Within WC, Pd2FeAu in No. 123 is found to have a net magnetic moment μ of 0.90 μB per atom.
Fe5Ni in No. 123 was studied in r²SCAN+SOC (remark: not the ground state), where its net magnetic moment μ equals 2.41 μB per atom.
Within HSE03, ReSeTe in No. 156 (constrained to the CrSeTe lattice) is found to have a net magnetic moment μ of 0.75 μB per atom.
CoNi3 in No. 166 ((0001) biaxial strain, ε∥ = +2.4%, ε⊥ = 0) was studied in DFT-PBEsol, where its net magnetic moment μ equals 0.91 μB per atom. In the lab, unstrained CoNi3 (alloy, Fm-3m) shows a saturation moment per atom of 0.9625 μB (magnetic induction).
tetrataenite (NiFe) ((110) biaxial strain, ε∥ = +1.5%, ε⊥ = 0) was studied in HSE03, where its net magnetic moment μ equals 2.05 μB per atom. Experimentally, unstrained Fe0.5Ni0.5 (alloy, Fm-3m) has a saturation moment per atom of 1.65 μB (magnetisation).
Within LDA (VWN), L12-ordered Fe3Pt ((110) biaxial strain, ε∥ = +2.4%, ε⊥ = 0) is found to have a net magnetic moment μ of 2.15 μB per atom. In the lab, unstrained Fe3Pt (Cu3Au (L1_2) type, ordered, Pm-3m) shows a saturation moment per atom of 2.2 μB (extrapolated to 0 K, magnetization).
Within DFT (r2SCAN), La2CoNi5Cu4 in No. 65 is found to have a net magnetic moment μ of 0.19 μB per atom.
CuSeO3 in No. 11 was studied in HISS, where its net magnetic moment μ equals 0.20 μB per atom. As measured, CuSeO3 (Pnma) has a saturation moment per atom of 0.14 μB (powder, magnetometry).
AlFeO3 in Amm2 was studied in hybrid DFT (HSE06) (remark: not the ground state), where its net magnetic moment μ equals 1.00 μB per atom. When AlFeO3 (orthorhombic, Pna21) is measured, the saturation moment per atom is 0.08 μB (powder, approximate, spontaneous magnetization per Fe).
Within DFT (LDA), MnNiCu2 in No. 119 is found to have a net magnetic moment μ of 1.00 μB per atom.
ErCoZn in No. 74 was studied in DFT-PBEsol, where its net magnetic moment μ equals 0.96 μB per atom.
Within DFT (r2SCAN), CoPtF6 in No. 148 (external pressure of 3 GPa) is found to have a net magnetic moment μ of 0.38 μB per atom.
Within r²SCAN+rVV10, L12 AuNi3 is found to have a net magnetic moment μ of 0.51 μB per atom. Experimentally, Ni0.75Au0.25 (alloy, Fm-3m) has a saturation moment per atom of 0.32 μB (quenched solid solution, from saturation magnetisation extrapolated to 0 K).
Within DFT-PBEsol, CrSnO2 in No. 194 ((11-20) biaxial strain, ε = +0.75%) is found to have a net magnetic moment μ of 0.73 μB per atom.
CoPt3 in No. 12 ((001) biaxial strain, ε = +2.4%) was studied in mBEEF, where its net magnetic moment μ equals 0.75 μB per atom. Measurements on unstrained Co0.25Pt0.75 (Pm-3m) find a saturation moment per atom of 0.7 μB.
Within r²SCAN+SOC, rhombohedral LaFeO3 in No. 167 is found to have a net magnetic moment μ of 0.98 μB per atom. When LaFeO3 (orthorhombic perovskite, Pnma) is measured, the saturation moment per atom is 0.0088 μB (single crystal, in a saturating field, weak ferromagnetic moment of canted antiferromagnet).
MnTa2O6 in No. 12 was studied in DFT (r2SCAN), where its net magnetic moment μ equals 0.56 μB per atom.
Within DFT (r2SCAN), GeCu2O4 in No. 15 (uniaxially strained by +2.4% along [100], zero transverse strain) is found to have a net magnetic moment μ of 0.00 μB per atom.
Within DFT-PBEsol, LuFeO3 in No. 167 is found to have a net magnetic moment μ of 0.47 μB per atom. When LuFeO3 (orthoferrite, Pnma) is measured, the saturation moment per atom is 0.0108 μB (in a saturating field, weak ferromagnetic moment of canted antiferromagnet).
Within DFT-PBEsol, BaSrLaRuO6 in No. 146 (uniaxially strained by +3% along [11-20]) (remark: not the ground state) is found to have a net magnetic moment μ of 0.30 μB per atom.
Within r²SCAN+rVV10, Mg2MnHgTe4 in No. 156 (remark: not the ground state) is found to have a net magnetic moment μ of 0.62 μB per atom.
Within HISS, MnFePt2Ni8 in No. 12 is found to have a net magnetic moment μ of 1.31 μB per atom.
VMnIrNi in No. 47 (uniaxially strained by -2% along [100]) was studied in DFT (r2SCAN) (remark: doubtful), where its net magnetic moment μ equals 0.61 μB per atom.
CrMn2Ga in No. 225 was studied in AM05 (remark: doubtful), where its net magnetic moment μ equals 0.26 μB per atom.